compound & space group & system & theory & result & measured \\
\hline
ordered In0.5Sc0.5N & P-4m2 & - & MS2 & ΔEf -0.81 eV per atom & - \\
Ta2NbN3 & R32 & (0001) plane strained biaxially by +3.6% & AM05 & E(ε) − E(0) 63.22 meV per atom; avg. in-plane stress (+ = tension) 25.34 GPa & - \\
B1 strontium selenide & - & 4 GPa & GGA-PBEsol & G_Hill 33.86 GPa; Hill-averaged Young's modulus 86.05 GPa; elastic modulus C11 150.7 GPa; elastic modulus C12 18.41 GPa; elastic modulus C44 20.88 GPa & - \\
BGaP2 & P-4m2 & - & GGA-PBEsol & G_Hill 83.97 GPa; Hill-averaged Young's modulus 203.3 GPa; elastic modulus C11 234.4 GPa; elastic modulus C12 34.89 GPa; elastic modulus C13 72.45 GPa & - \\
cubic boron arsenide & - & - & GGA-PBEsol & bulk modulus 141 GPa & bulk modulus = 148 GPa (zinc blende) \\
AlIrAgCu & P3m1 & - & PET-MAD-S 1.6 (machine-learned potential) & ΔEf -0.14 eV per atom & - \\
ordered Ga0.5Al0.5Sb & P-4m2 & 6 GPa & HSE06 hybrid DFT & computed lowest direct band-gap energy E_dir 1.323 eV & - \\
Hf2CP & R3m & - & SevenNet-0 (machine-learned potential) & elastic modulus C44 11.02 GPa; νH 0.412; polycrystalline longitudinal sound velocity 4.224 km/s; transverse acoustic velocity vT in polycrystalline form 1.631 km/s; Debye temperature derived from elastic moduli 205.2 K & - \\
TlYSe2 & I4/mcm & - & PET-OMAD-S (machine-learned potential) & lowest ω_opt(Γ) (< 0 if imaginary) 24.32 cm^-1 & - \\
antifluorite lithium sulfide & - & (111) biaxial strain, ε∥ = +2.4%, ε⊥ = 0 & SevenNet-0 (machine-learned potential) & E(ε) − E(0) 4.453 meV per atom; avg. in-plane stress (+ = tension) 1.823 GPa & - \\
GaAl2P2N & Cm & - & PBEsol+D3 & computed lowest direct band-gap energy E_dir 0.362 eV & - \\
LiLuO2 & I4_1/amd & - & MACE-MPA-0 (machine-learned potential) & volume 11.8 Å^3/atom & - \\